First-principles data

Formula	Space group	System	Theory	Theoretical widest gap near the Fermi level [eV]	Theoretical gap between filled and empty levels [eV]	measured
BP	P3m1	-	HSE06	1.068	1.068	BP (adamantine, F-43m): band gap = 2.0 eV (300 K)
orthorhombic AlGa₂P₂Sb	Imm2	lead-on-gallium substitution (next to 2 P and 2 Sb), under -2.25% of biaxial strain in the (001) plane ({001} on the underlying tetragonal axes), 1 in 10	PBEsol	0.238	0.000	-
HgZnSSe	R3m	neutral Hg-on-S antisite, 28-atom cell	PBEsol	0.341	0.341	-
Ge4Si3	Cm	-	LDA	0.506	0.506	-
monoclinic ordered Sn₀.₁₂₅Si₀.₈₇₅C	Cm	-	LDA	1.712	1.712	-
cubic ordered Ga₀.₂₅Al₀.₇₅N	P-43m	neutral antisite gallium on the aluminum sublattice, 32-atom cell	HSE06@PBE	4.632	4.632	Ga0.25Al0.75N (alloy, wurtzite, P63mc): band gap = 5.25 eV (film, 300 K, deep-UV photoluminescence)
orthorhombic ordered Ge₀.₂₅Si₀.₇₅O₂	Cmmm	antimony-on-silicon substitution (site 1 of 2), 1 in 6	PBE	1.728	0.000	-
InGa2AlAs4	Pm	Se substituting for As (next to 1 Al, 1 Ga and 2 In), 6.25% Se	PBEsol	0.222	0.000	-